{"formula": "K5AuO2Se", "sg": "P4/mmm", "xc": "PBEsol", "remark": "doubtful", "reciprocal of the direction-averaged inverse hole effective mass [mₑ]": 2.048}
{"formula": "Ba2PdH4", "sg": "I4/mmm", "xc": "LAK", "theoretical electronic band gap [eV]": 1.73}
{"formula": "Heusler NbCo2Al", "xc": "PET-OMat-S (machine-learned potential)", "atomic volume [Å³ per atom]": 13.3}
{"formula": "ordered Hf0.75Zr0.25O2", "sg": "P1", "xc": "r2SCAN", "reciprocal of the direction-averaged inverse hole effective mass [mₑ]": 1.922, "largest normal-mode wavenumber at the simulation cell's Brillouin-zone center [cm^-1]": 737.4, "energy relative to the composition-weighted average of HfO2 and ZrO2 in their Pca21 forms [meV atom⁻¹]": 0.214}
{"formula": "MgLa2Y", "sg": "P4/mmm", "xc": "HSEsol", "theoretical electronic band gap [eV]": 0.00}
{"formula": "Ga2TeSe2", "sg": "Cm", "xc": "PET-OMAD-S+D3(BJ) (machine-learned potential)", "remark": "doubtful: the cell and its end members may not have kept one structure", "energy relative to the composition-weighted average of Ga2Se3 and Ga2Te3 in their C2/m forms [meV atom⁻¹]": 16.66}
{"formula": "Rb2CaZnF6", "sg": "Fm-3m", "xc": "BEEF-vdW", "atomic volume [Å³ per atom]": 17.0}
{"formula": "GaAl3AsSb3", "sg": "P3m1", "xc": "optB88-vdW", "remark": "without LO-TO splitting", "ω_max(Γ) [cm^-1]": 339}
{"formula": "Mo2VC2", "sg": "R-3m", "xc": "PET-OMat-S (machine-learned potential)", "E_f [eV/atom]": -0.27}
{"formula": "InAl3P4", "sg": "Pm", "xc": "PBEsol", "theoretical electronic band gap [eV]": 1.46}
{"formula": "AgAl4", "sg": "R-3m", "xc": "LDA", "lowest Γ-point phonon frequency excluding acoustic modes (imaginary reported as negative) [cm^-1]": 76.99}
{"formula": "CsRbH4N2", "sg": "Pm", "case": "on the lattice of CsKH4N2", "xc": "optB88-vdW", "theoretical minimum vertical band gap [eV]": 2.033}
{"formula": "Al5PAsSb3", "sg": "Imm2", "xc": "HSE06", "theoretical electronic band gap [eV]": 1.58}
{"formula": "MnFeSi8", "sg": "Cmmm", "xc": "HSE06", "remark": "doubtful", "atomic volume [Å³ per atom]": 14.4}
{"formula": "BaPbF6", "sg": "R-3m", "xc": "HSE06+BSE", "electron–hole binding energy of the lowest direct excitonic state [eV]": 2.020, "lowest dipole-allowed exciton energy [eV]": 3.898, "BSE refractive index at 589 nm": 1.701}
{"formula": "TiIr2Ga", "sg": "I4/mmm", "xc": "HSE12s", "electronic density of states near the Fermi level (within about 0.2 eV) [states/eV per atom]": 0.195, "average Fermi velocity [10⁵ m/s]": 9.119}
{"formula": "PbGaAlSe4", "sg": "P4/nbm", "case": "on the lattice of PbGaAlS4", "xc": "HSE06", "lowest Γ-point phonon frequency excluding acoustic modes (imaginary reported as negative) [cm^-1]": 24.14}
{"formula": "SrAc2S2H4", "sg": "I4/mmm", "xc": "PBEsol+D3(BJ)+SOC", "lowest Γ-point phonon frequency excluding acoustic modes (imaginary reported as negative) [cm^-1]": 59.43}
{"formula": "Cd2Zn2S3Se", "sg": "Cmm2", "case": "+3.6% uniaxial strain along [010], other dimensions held", "xc": "PBEsol", "remark": "without LO-TO splitting", "ω_max(Γ) [cm^-1]": 279}
{"formula": "fcc Au", "case": "-1.5% uniaxial strain along [001]", "xc": "HISS", "theoretical electronic band gap [eV]": 0.00, "expt.": "unstrained Au (Fm-3m): band gap 0 eV (a metal, no gap)"}
{"formula": "ZrAuInSn", "sg": "Pmmm", "xc": "PET-OMat-S (machine-learned potential)", "atomic volume [Å³ per atom]": 21.3}
{"formula": "NbPdSi", "sg": "P63/mmc", "xc": "rSCAN", "E_f [eV/atom]": -0.48}
{"formula": "Pb2SnSTe2", "sg": "P3m1", "xc": "r2SCAN", "lowest Γ-point phonon frequency excluding acoustic modes (imaginary reported as negative) [cm^-1]": 15.00}
{"formula": "Zr2In", "sg": "P63/mmc", "xc": "HSE06", "electronic density of states near the Fermi level (within about 0.2 eV) [states/eV per atom]": 0.848, "Voigt–Reuss–Hill shear modulus [GPa]": 52.52, "Hill-averaged Young's modulus [GPa]": 135.2, "elastic stiffness coefficient c11 [GPa]": 180.3, "elastic stiffness coefficient c12 [GPa]": 100.1, "elastic stiffness coefficient c13 [GPa]": 45.29}
{"formula": "Sr2CoRuFe2Si4", "sg": "C222", "xc": "r2SCAN", "remark": "without LO-TO splitting", "ω_max(Γ) [cm^-1]": 425}
{"formula": "NaSr2LaSe4", "sg": "P2/m", "case": "-1.5% biaxial strain in the (001) plane, other dimensions held", "xc": "r2SCAN", "elastic strain energy [meV atom⁻¹]": 4.331, "half-trace of the in-plane stress tensor (compression negative) [GPa]": -1.624}
{"formula": "ordered Mg0.5Hg0.5S", "sg": "R-3m", "xc": "PBEsol", "remark": "doubtful", "average electron effective mass [mₑ]": 0.27}
{"formula": "BaAgGa6", "sg": "P4/mmm", "xc": "vdW-DF3-opt2", "atomic volume [Å³ per atom]": 21.1}
{"formula": "ZnPInS4", "sg": "Imma", "xc": "PET-MAD-S 1.6+D3(BJ) (machine-learned potential)", "lowest Γ-point phonon frequency excluding acoustic modes (imaginary reported as negative) [cm^-1]": -161.5}
{"formula": "Ba2Al2O5", "sg": "C2/m", "xc": "HSE06", "theoretical electronic band gap [eV]": 5.20}
{"formula": "CuNiH3", "sg": "Pm-3m", "case": "on the lattice of LiNiH3", "xc": "LDA", "electronic density of states near the Fermi level (within about 0.2 eV) [states/eV per atom]": 0.146, "maximum spin magnetic moment on a single atom [μ_B]": 0.000}
{"formula": "Pd4Si", "sg": "Cmmm", "xc": "PBEsol", "bulk modulus B [GPa]": 188, "expt.": "Pd4Si (amorphous): bulk modulus 182 GPa (293 K)"}